{"compound": "Sr3Ti2PbO9", "space_group": "P4/mmm", "method": "DFT (PBE)", "mean atomic volume [Å^3/atom]": 13.4}
{"compound": "SrAu5", "space_group": "P6/mmm", "system": "-0.75% uniaxial strain along [0001]", "method": "DFT-LDA", "mean atomic volume [Å^3/atom]": 20.4, "experiment": "unstrained SrAu5 (P6/mmm): volume = 21.10 Å³/atom (diffraction)"}